WC run on Sb (antimony), film with its surfaces parallel to the (0001) planes, ca. 11 Å thick (remark: doubtful) finished: density of states within about 0.2 eV of the Fermi level = 0.071 states/eV per atom
DFT-PBE run on Hf (hafnium), film with its surfaces parallel to the (11-20) planes, ca. 10 Å thick (remark: doubtful) finished: density of states within about 0.2 eV of the Fermi level = 0.768 states/eV per atom
PBE+D3(BJ) run on Na2Au3 (Immm, No. 71) finished: density of states within about 0.2 eV of the Fermi level = 0.236 states/eV per atom
DFT-r2SCAN run on Hg (elemental mercury), film with its surfaces parallel to the (001) planes, ca. 8 Å thick, outermost mercury exchanged for lithium finished: density of states within about 0.2 eV of the Fermi level = 0.483 states/eV per atom
DFT-PBE run on CsFe2SiAs (I4mm, No. 107), (100) facet, 7.3 Å slab finished: density of states within about 0.2 eV of the Fermi level = 0.755 states/eV per atom, spin polarisation near the Fermi level = -39.63 %, largest spin moment on one atom = 2.462 μB
DFT-PBEsol run on NiPt (R-3m, No. 166), (10-10) facet, 6.2 Å slab finished: density of states within about 0.2 eV of the Fermi level = 1.672 states/eV per atom, spin polarisation near the Fermi level = -53.90 %, largest spin moment on one atom = 0.845 μB
DFT-PBE run on B2 LuAu, (110) facet, 5.0 Å slab finished: density of states within about 0.2 eV of the Fermi level = 0.629 states/eV per atom
DFT-PBEsol run on TiPdZn2 (P4/mmm), (110) surface, 6.4 Å film finished: density of states within about 0.2 eV of the Fermi level = 0.817 states/eV per atom
r2SCAN+rVV10 run on CaAg (Cmcm, No. 63), (001) facet, 9.4 Å slab finished: density of states within about 0.2 eV of the Fermi level = 0.540 states/eV per atom
DFT-PBEsol run on NaSn2 (Fmmm, No. 69), (100) facet, 4.7 Å slab (remark: doubtful) finished: density of states within about 0.2 eV of the Fermi level = 0.487 states/eV per atom
WC run on Ni2In3 (P-3m1, No. 164), (0001) facet, 21.1 Å slab finished: density of states within about 0.2 eV of the Fermi level = 0.331 states/eV per atom
DFT-PBEsol run on MoSi2-type Hf2Cu (I4/mmm), (001) surface, 11.2 Å film finished: density of states within about 0.2 eV of the Fermi level = 1.809 states/eV per atom
SCAN run on FeB-type hafnium monosilicide, (001) facet, 10.5 Å slab finished: density of states within about 0.2 eV of the Fermi level = 0.568 states/eV per atom
DFT-PBE run on AgCdSb (F-43m, No. 216), (110) facet, 9.3 Å slab finished: density of states within about 0.2 eV of the Fermi level = 0.291 states/eV per atom
DFT-PBE run on VC (vanadium monocarbide) (P-6m2, No. 187), (11-20) facet, 9.8 Å slab finished: density of states within about 0.2 eV of the Fermi level = 0.695 states/eV per atom, spin polarisation near the Fermi level = -4.90 %, largest spin moment on one atom = 0.327 μB
DFT-PBE run on Zr5C2N3 (C2/m, No. 12) finished: density of states within about 0.2 eV of the Fermi level = 0.272 states/eV per atom
PBE+D3 run on CeAlSi (I41md, No. 109) finished: density of states within about 0.2 eV of the Fermi level = 1.963 states/eV per atom, spin polarisation near the Fermi level = 64.84 %, largest spin moment on one atom = 0.594 μB [experiment: ordered moment = 1.2 μB (single crystal, for Ce, 1.4 K, single-crystal neutron diffraction)]
DFT-PBE run on TiPtSi2 (Pmc21, No. 26), (010) facet, 18.7 Å slab finished: density of states within about 0.2 eV of the Fermi level = 0.554 states/eV per atom
DFT-r2SCAN run on TaNbC2 (P-6m2, No. 187), (11-20) facet, 9.1 Å slab finished: density of states within about 0.2 eV of the Fermi level = 0.487 states/eV per atom
DFT-r2SCAN run on TiTaRu2 (P4/mmm, No. 123), (110) facet, 4.3 Å slab (remark: doubtful) finished: density of states within about 0.2 eV of the Fermi level = 0.727 states/eV per atom
DFT-PBEsol run on C54 titanium disilicide (Fddd, No. 70), (100) facet, 6.0 Å slab finished: density of states within about 0.2 eV of the Fermi level = 0.693 states/eV per atom
DFT-r2SCAN run on GaAl3 (P21/m, No. 11) finished: density of states within about 0.2 eV of the Fermi level = 0.367 states/eV per atom
DFT-PBEsol run on HfTiC2 (R-3m, No. 166), (10-10) facet, 5.5 Å slab finished: density of states within about 0.2 eV of the Fermi level = 0.654 states/eV per atom
DFT-PBEsol run on Li2AuP (P63/mmc, No. 194) finished: density of states within about 0.2 eV of the Fermi level = 0.076 states/eV per atom
DFT-r2SCAN run on 2H-elemental silver, (0001) facet, 9.6 Å slab finished: density of states within about 0.2 eV of the Fermi level = 0.292 states/eV per atom
r2SCAN+rVV10 run on TiNi2AuZn2 (P4mm) finished: density of states within about 0.2 eV of the Fermi level = 0.689 states/eV per atom
DFT-PBEsol run on V4GaS8 (F-43m, No. 216), (001) facet, 9.6 Å slab finished: density of states within about 0.2 eV of the Fermi level = 0.540 states/eV per atom, spin polarisation near the Fermi level = 4.79 %, largest spin moment on one atom = 0.961 μB
DFT-PBE run on W2AlSi3 (P4mm, No. 99), (110) facet, 9.1 Å slab finished: density of states within about 0.2 eV of the Fermi level = 0.603 states/eV per atom
DFT-PBE run on hcp Ru (P63/mmc), (10-10) surface, 11.6 Å film finished: density of states within about 0.2 eV of the Fermi level = 1.127 states/eV per atom
optB88-vdW run on WTiO4 (Cmmm, No. 65) finished: density of states within about 0.2 eV of the Fermi level = 0.642 states/eV per atom
WC run on PtAgCu2 (Pmm2, No. 25), (110) facet, 8.8 Å slab (remark: doubtful) finished: density of states within about 0.2 eV of the Fermi level = 0.408 states/eV per atom
DFT-PBEsol run on PtCuAl2 (P21, No. 4), (100) facet, 9.5 Å slab finished: density of states within about 0.2 eV of the Fermi level = 0.373 states/eV per atom